Ca3Ni2Sn4 (space group C2/m) by DFT (PBEsol) -> cell volume per atom 23.1 Å³/atom
orthorhombic AuCo₂Sn (space group Pmmm), Au-site In (In_Au), under +1% of biaxial strain in the (100) plane ({110} on the underlying tetragonal axes), 12.5% In by PBEsol+DMFT -> largest persistent d-electron local moment in the paramagnet 0.545 μ_B, largest equal-time local magnetic moment of any d shell 1.482 μ_B
tetragonal As₂BaNiV (space group I4̄m2), Ni-site Cu (Cu_Ni), 1 in 5 by PBEsol+DMFT -> largest persistent d-electron local moment in the paramagnet 1.144 μ_B, largest equal-time local magnetic moment of any d shell 2.185 μ_B
monoclinic AgCuSb₂ (space group Pm) by HSEsol -> D(E) averaged from about 0.4 eV below to about 0.4 eV above E_F 0.344 states/eV per atom
Li2Ga22Ge3 (space group P1), far pair by DFT (PBEsol) (remark: doubtful: the cells may differ in a second way, such as a distortion that only some of them made, so their differences needn't come from the stated change) -> pair interaction energy (negative = attractive) -0.355 eV
monoclinic AsCa₂Fe₂P₃Rh₂ (space group C2) by DFT (PBEsol) -> cell volume per atom 15.3 Å³/atom
Sc3GaAl4N8 (space group Cm), Sr substituting for Sc (site 1 of 3), 1 in 6 by DFT (PBEsol) -> substitution energy 4.86 eV
PdTe₆V₂, atomically thin sheet by r2SCAN meta-GGA -> D(E) averaged from about 0.4 eV below to about 0.4 eV above E_F 0.569 states/eV per atom
tetragonal Au₄Ni (100) (space group I4/m), 9.5 Å film by r2SCAN meta-GGA -> D(E) averaged from about 0.2 eV below to about 0.2 eV above E_F 0.515 states/eV per atom
rhombohedral F₆RbTc (space group R3̄m) by DFT (PBEsol) -> 589 nm reflectivity 8.089 %, refractive index n (λ = 589 nm) 1.795, k at 589 nm 0.001, refractive index n (λ = 193 nm) 1.486, k at 193 nm 0.006
rhombohedral dibismuth tritelluride (space group R3̄m), atomically thin sheet, 3 layers by HSE06 hybrid DFT -> calculated band-gap energy 0.93 eV [experiment: Bi2Te3 (R-3m): band gap = 0.1 eV (film, 2 layers, Scanning tunnelling spectroscopy)]
monoclinic AlBa₂PSi (space group P2₁/m) by MACE-MPA-0 (machine-learned potential) -> cell volume per atom 32.7 Å³/atom
Zr2ZnGa3 (space group R-3m), neutral Zn-on-Ga antisite, 24-atom cell, from the pure elements by r2SCAN+rVV10 -> E_form 0.22 eV
InAlPAs (space group P-4m2), neutral Al-on-As antisite, 32-atom cell, from the pure elements by MS-B86bl -> E_form 2.96 eV
tetragonal AgTi₃ (space group P4/nmm) by HSE06 hybrid DFT -> D(E) averaged from about 0.2 eV below to about 0.2 eV above E_F 0.761 states/eV per atom
rhombohedral CsPbBr₃ (caesium lead bromide) (space group R3̄c) by r2SCAN meta-GGA -> cell parameter a 8.445 angstrom, cell length c 19.90 angstrom
monoclinic Al₅As₄N (010) (space group Cm), 3.8 Å film by r2SCAN meta-GGA -> E_vac − E_VBM 5.83 eV
monoclinic Ba₂Bi₃O₈Sb (space group Cm) by PBEsol+D3 (remark: doubtful) -> CBM effective mass 1.48 m0
hexagonal Hf₂S (dihafnium sulfide) (space group P6₃/mmc), Hf-site Sb (Sb_Hf), 1 in 16 by DFT-LDA (remark: doubtful: it includes the strain energy of another functional's geometry) -> substitution energy 1.42 eV
monoclinic C₄F₄N₄S₃SeSn₄ (space group Pm) by HSE06 hybrid DFT (remark: doubtful: it includes the strain energy of another functional's geometry) -> enthalpy of mixing ΔH_mix from the Pnma end members SnSCNF and SnSeCNF 0.038 meV atom⁻¹
tetragonal BaGa₂Pt₂ (100) (space group P4/nmm), 4.4 Å film by r2SCAN meta-GGA (remark: doubtful) -> D(E) averaged from about 0.2 eV below to about 0.2 eV above E_F 0.378 states/eV per atom
hexagonal FeCN₂ (iron cyanamide) (space group P6₃/mmc), (112̄0) surface plane, 7.6 Å film by HSE06 hybrid DFT (remark: not the ground state) -> largest local magnetic moment (spin contribution) 3.535 μ_B
tetragonal LiZnPO₄ (lithium zinc orthophosphate) (space group I4̄), P-site Sn (Sn_P), 1 in 5 by DFT (PBEsol) -> net spin magnetisation per cell 1 μ_B, largest local magnetic moment (spin contribution) 0.154 μ_B
monoclinic Ag₂Br₄Pb (110) (space group C2/m), 8.5 Å film by SG4 (remark: doubtful: it includes the strain energy of another functional's geometry) -> surface energy 0.07 J m⁻²